monoclinic Cu2GeS3, biaxially strained by -0.75% in the (001) plane by HSE -> cell volume per atom 18 Å3/atom
WMnIrRh in I-4m2, No. 119 by PET-OMat-S (machine-learned potential) (remark: not the ground state) -> formation energy per atom -0.2 eV/atom
Sc3TiCu4 in P4/mmm, No. 123 by GGA-PBEsol -> cell volume per atom 16 Å3/atom
Sc6Si2TeSe3 in C2, No. 5 by GGA-PBEsol (remark: doubtful: it relaxed to a cell whose proportions differ from the given one's by over 8%) -> aggregate compressional wave velocity V_P 5.712 km/s, polycrystalline shear wave velocity 3.348 km/s, θ_D from elastic constants 403.7 K
FrTlBr2 in R-3m, No. 166 by r²SCAN -> direction-averaged optical dielectric constant 3.257, polarization-averaged long-wavelength refractive index 1.805, birefringence Δn (n_e − n_o) -0.051
Mn2RhIn in F-43m, No. 216 by GGA-PBEsol (remark: not the ground state) -> maximum site-projected spin moment 3.589 μ_B
PtAl5 in P-3m1, No. 164, using the NiAl5 cell parameters by r²SCAN -> electronic density of states near the Fermi level (within about 0.2 eV) 0.339 states/eV per atom
CsRbTe in P4/nmm by r²SCAN -> static k value 6
ZrGeTe in P4/nmm, No. 129 by GGA-PBEsol -> mass density 7.655 g cm⁻³, avg. NN distance r_NN 2.840 angstrom, lattice parameter a 3.838 angstrom, lattice parameter c 8.583 angstrom, average distance from the Zr site to its 9 nearest neighbors 2.935 angstrom [expt.: density 7.66 g/cm³ (tetragonal, X-ray density), a = 3.866, c = 8.599 Å (tetragonal ZrSiS-type, single crystal, X-ray diffraction)]
Ag2In in Cmcm, No. 63 by r²SCAN -> maximum first-shell bond length around indium 3.109 angstrom
antiperovskite Co3MgC in Pm-3m by DFT-LDA -> cell volume per atom 10 Å3/atom
rutile SnO2 in P42/mnm, No. 136, under biaxial strain of +3.6% in the (110) plane, other dimensions fixed by HSE -> theoretical band gap E_g 2.0 eV [expt.: unstrained SnO2 (rutile, P42/mnm): band gap 3.7 eV]
NbMoAs2 in P3m1, No. 156 by r²SCAN -> electronic density of states near the Fermi level (within about 0.2 eV) 0.517 states/eV per atom
Sn5Ge4Si3 in P3m1, No. 156 by PET-MAD-S 1.6 (machine-learned potential) -> lowest zone-center optical phonon frequency (negative if imaginary) 25.31 cm-1
NaCd2AlS4 in I-42m by HSE -> incompressibility 51 GPa
HfSTe in P-6m2, No. 187 by GGA-PBEsol -> electronic density of states near the Fermi level (within about 0.2 eV) 0.454 states/eV per atom